Within isotropic Eliashberg theory in r2SCAN, D022 NbGa3 is found to have a r2SCAN-based critical temperature within the isotropic Migdal–Eliashberg formalism of 0.0 K.
Measurements on TaC (Fm-3m) find a superconducting temperature of 9.7 K. B1 tantalum carbide was studied in isotropic Eliashberg theory in r2SCAN, where its r2SCAN-based critical temperature within the isotropic Migdal–Eliashberg formalism equals 11.4 K.
BaNb4O5F [P4/mmm] was studied in isotropic Eliashberg theory in r2SCAN, where its r2SCAN-based critical temperature within the isotropic Migdal–Eliashberg formalism equals 0.0 K.
As measured, CaAlSi (P-6m2) has a superconducting temperature of 6.5 K (by susceptibility, resistivity and heat capacity, on a single crystal). 1H-CaAlSi [P-6m2] was studied in isotropic Eliashberg theory in r2SCAN, where its r2SCAN-based critical temperature within the isotropic Migdal–Eliashberg formalism equals 5.2 K.
Within isotropic Eliashberg theory in r2SCAN, LuAu2 [I4/mmm] is found to have a r2SCAN-based critical temperature within the isotropic Migdal–Eliashberg formalism of 0.0 K.
PdGaGe [F-43m] was studied in isotropic Eliashberg theory in r2SCAN, where its r2SCAN-based critical temperature within the isotropic Migdal–Eliashberg formalism equals 2.9 K.
Li3Pd2 [R-3m] was studied in isotropic Eliashberg theory in r2SCAN, where its r2SCAN-based critical temperature within the isotropic Migdal–Eliashberg formalism equals 0.0 K.
Within isotropic Eliashberg theory in r2SCAN, PbNbS2 [P-6m2] is found to have a r2SCAN-based critical temperature within the isotropic Migdal–Eliashberg formalism of 0.0 K.
LiZnAl2 [P4/mmm] was studied in isotropic Eliashberg theory in r2SCAN, where its r2SCAN-based critical temperature within the isotropic Migdal–Eliashberg formalism equals 0.4 K.
Within isotropic Eliashberg theory in r2SCAN, Hf3Tc3BeGe2 [P-62m] is found to have a r2SCAN-based critical temperature within the isotropic Migdal–Eliashberg formalism of 0.7 K.
CaYHg2 [Fm-3m] was studied in isotropic Eliashberg theory in r2SCAN, where its r2SCAN-based critical temperature within the isotropic Migdal–Eliashberg formalism equals 0.2 K.
Within isotropic Eliashberg theory in r2SCAN, Ca2H2Br [P-3m1] is found to have a r2SCAN-based critical temperature within the isotropic Migdal–Eliashberg formalism of 0.2 K.
Within isotropic Eliashberg theory in r2SCAN, Zr6RuPb2 [P-62m] is found to have a r2SCAN-based critical temperature within the isotropic Migdal–Eliashberg formalism of 6.8 K.
Within isotropic Eliashberg theory in r2SCAN, CaGaSi [P-6m2] is found to have a r2SCAN-based critical temperature within the isotropic Migdal–Eliashberg formalism of 7.6 K.
Within isotropic Eliashberg theory in r2SCAN, fluorite-type rhodium dihydride is found to have a r2SCAN-based critical temperature within the isotropic Migdal–Eliashberg formalism of 0.2 K.
LiSc2Al [Fm-3m] was studied in isotropic Eliashberg theory in r2SCAN, where its r2SCAN-based critical temperature within the isotropic Migdal–Eliashberg formalism equals 0.0 K.
Tc2RuC [P-6m2] was studied in isotropic Eliashberg theory in r2SCAN, where its r2SCAN-based critical temperature within the isotropic Migdal–Eliashberg formalism equals 1.0 K.
SrGeH [Cmcm] was studied in isotropic Eliashberg theory in r2SCAN, where its r2SCAN-based critical temperature within the isotropic Migdal–Eliashberg formalism equals 1.6 K.
Within isotropic Eliashberg theory in r2SCAN, Hf3MoTc2Ge3 [Amm2] is found to have a r2SCAN-based critical temperature within the isotropic Migdal–Eliashberg formalism of 0.5 K.
Within isotropic Eliashberg theory in r2SCAN, ZnInGa3 [I4mm] is found to have a r2SCAN-based critical temperature within the isotropic Migdal–Eliashberg formalism of 4.1 K.
KTa2S4 [Pmm2] was studied in isotropic Eliashberg theory in r2SCAN, where its r2SCAN-based critical temperature within the isotropic Migdal–Eliashberg formalism equals 3.3 K.
Within isotropic Eliashberg theory in r2SCAN, Sr4NiPtCu2 [P-6m2] is found to have a r2SCAN-based critical temperature within the isotropic Migdal–Eliashberg formalism of 0.0 K.
ScTiMo2C4 [P-3m1] was studied in isotropic Eliashberg theory in r2SCAN, where its r2SCAN-based critical temperature within the isotropic Migdal–Eliashberg formalism equals 36.4 K.
Th2RhAu [P21/m] was studied in isotropic Eliashberg theory in r2SCAN, where its r2SCAN-based critical temperature within the isotropic Migdal–Eliashberg formalism equals 0.4 K.
Within isotropic Eliashberg theory in r2SCAN, Ba4HgGa [P4/mmm] is found to have a r2SCAN-based critical temperature within the isotropic Migdal–Eliashberg formalism of 0.0 K.
Experiment gives CaRh2 (Fd-3m) a superconducting temperature of 6.4 K (C15). Within isotropic Eliashberg theory in r2SCAN, CaRh2 [Fd-3m] is found to have a r2SCAN-based critical temperature within the isotropic Migdal–Eliashberg formalism of 16.8 K.
Tc2ZnSi2 [I4/mmm] was studied in isotropic Eliashberg theory in r2SCAN, where its r2SCAN-based critical temperature within the isotropic Migdal–Eliashberg formalism equals 0.9 K.
Within isotropic Eliashberg theory in r2SCAN, RaSr4 [I4/m] is found to have a r2SCAN-based critical temperature within the isotropic Migdal–Eliashberg formalism of 0.0 K.
TiGeSi [Cmcm] was studied in isotropic Eliashberg theory in r2SCAN, where its r2SCAN-based critical temperature within the isotropic Migdal–Eliashberg formalism equals 0.0 K.
Tc6RuRh [P-6m2] was studied in isotropic Eliashberg theory in r2SCAN, where its r2SCAN-based critical temperature within the isotropic Migdal–Eliashberg formalism equals 7.2 K.
Within isotropic Eliashberg theory in r2SCAN, Ti5Ge3 [P63/mcm] is found to have a r2SCAN-based critical temperature within the isotropic Migdal–Eliashberg formalism of 0.0 K.
Within isotropic Eliashberg theory in r2SCAN, RaBaPt2 [P-6m2] is found to have a r2SCAN-based critical temperature within the isotropic Migdal–Eliashberg formalism of 0.0 K.